- Ba2S3 (space group I4_1md): r2SCAN meta-GGA volume 29 Å³/atom
- MnCo5Ga4 (space group P4/mmm): r2SCAN meta-GGA volume 12 Å³/atom
- Sn2GeSi (space group I-42d): HSEsol volume 27 Å³/atom
- Fe2AlO4 spinel (space group Fd-3m): r2SCAN meta-GGA volume 10 Å³/atom
- CaF2 (space group Fm-3m): r2SCAN+rVV10 volume 13 Å³/atom; vs measured: volume = 13.58 Å³/atom (diffraction)
- PrRh2Pb (space group Pmma): r2SCAN meta-GGA volume 22 Å³/atom
- HgGa4As4Se (space group R3m): r2SCAN meta-GGA volume 24 Å³/atom
- sulvanite Cu3VS4: r2SCAN meta-GGA volume 19 Å³/atom; vs measured: volume = 19.59 Å³/atom (diffraction)
- AlSiSe (space group R-3m): r2SCAN+rVV10 volume 23 Å³/atom
- CdZn15Nb8N24 (space group P1): r2SCANh volume 13 Å³/atom
- HfNi2Rh (space group P4/mmm): r2SCAN meta-GGA volume 14 Å³/atom
- GeAs4Se7 (space group P-3m1): r2SCAN+rVV10 volume 23 Å³/atom
- Gd2PdAl3 (space group P21/m): r2SCAN meta-GGA volume 21 Å³/atom
- YbSn (space group P4/mmm): r2SCAN+rVV10 volume 26 Å³/atom; vs measured: volume = 27.06 Å³/atom (diffraction)
- SrY4O6 (space group Cmcm): r2SCAN meta-GGA volume 14 Å³/atom
- LiPtBi (space group F-43m): r2SCAN meta-GGA volume 21 Å³/atom